Simulation summary

Calculations on CoSc2O (R-3m) (-3% uniaxial strain along [0001]) with r²SCAN yield a volume per atom of 13 Å³ per atom.
Calculations on Zr$_3$TiSe$_8$ (Immm) with PBEsol yield a volume per atom of 25 Å³ per atom.
With SevenNet-0 (machine-learned potential), we obtain for FePd$_7$ (Fm$\bar{3}$m) (+1.5% (110) biaxial strain) a volume per atom of 15 Å³ per atom.
Calculations on cubic perovskite rubidium magnesium fluoride (Pm$\bar{3}$m) with PBEsol yield a volume per atom of 13 Å³ per atom.
Calculations on Ca$_2$AuZn$_2$ (Immm) with PBEsol yield a volume per atom of 22 Å³ per atom.
With PBEsol, we obtain for Ag$_2$CuAl$_2$ (I4mm) a volume per atom of 15 Å³ per atom.
Calculations on copper (Im$\bar{3}$m) with r²SCAN yield a volume per atom of 11 Å³ per atom. Experiment gives Cu (Fm-3m) a volume of 11.81 Å³/atom (diffraction).
With PBEsol, we obtain for chalcopyrite AgAlSe2 (I-42d) (+1% biaxial strain in the (001) plane) a volume per atom of 24 Å³ per atom. Experiment gives unstrained AgAlSe2 (I-42d) a volume of 23.83 Å³/atom (diffraction).
Calculations on C12H4F4Cl2Se2 (P-1) with r²SCAN+D3(BJ)-ATM yield a volume per atom of 13 Å³ per atom.
With TPSS, we obtain for NiAs-type AlAs (P63/mmc) a volume per atom of 18 Å³ per atom. Experiment gives AlAs (F-43m) a volume of 22.67 Å³/atom (diffraction).
With PBEsol, we obtain for Ni$_5$Cu$_4$In$_2$Sb (P3m1) a volume per atom of 13 Å³ per atom.
With PBEsol, we obtain for ScPd$_2$Sb (Fm$\bar{3}$m) a volume per atom of 17 Å³ per atom.
Calculations on Cd2Mg6S5Te3 (P3m1) with SevenNet-0 (machine-learned potential) yield a volume per atom of 28 Å³ per atom.
With rev-vdW-DF2, we obtain for Sn2As2Se (R-3m) a volume per atom of 24 Å³ per atom.
With PBEsol, we obtain for cubic LAO (+1% (001) biaxial strain) a volume per atom of 11 Å³ per atom. Measurements on unstrained LaAlO3 (Pm-3m) find a volume of 11.11 Å³/atom (diffraction).
With r²SCAN+D3(BJ), we obtain for Ta2WVS8 (Imm2) a volume per atom of 19 Å³ per atom.
Calculations on Li$_7$Pt$_2$ (P$\bar{3}$1m) with PBEsol yield a volume per atom of 15 Å³ per atom.
Calculations on Mn$_4$Co$_8$SnPb$_3$ (Pm$\bar{3}$m) with PBEsol yield a volume per atom of 13 Å³ per atom.
Calculations on Co3Fe5 (Pmm2) with HSE06 yield a volume per atom of 12 Å³ per atom.
With LDA, we obtain for Co2Pt7 (P-31m) a volume per atom of 14 Å³ per atom.
With rev-vdW-DF2, we obtain for LiCdI$_3$ (C2/m) (ε_[100] = -0.8%, uniaxial) a volume per atom of 37 Å³ per atom.
With rev-vdW-DF2, we obtain for AuZnBi (Cmcm) a volume per atom of 22 Å³ per atom.
With MACE-MPA-0 (machine-learned potential), we obtain for half-Heusler ZrPdPb (F-43m) a volume per atom of 23 Å³ per atom.
Calculations on HfMo2 (Fd-3m) with MACE-MPA-0 (machine-learned potential) yield a volume per atom of 18 Å³ per atom. When it is measured, the volume is 17.90 Å³/atom (diffraction).